crystal & method & volume [Å³/atom] & expt. \\
\hline
hcp holmium & optB88-vdW & 30.3 & volume = 31.12 Å³/atom (diffraction) \\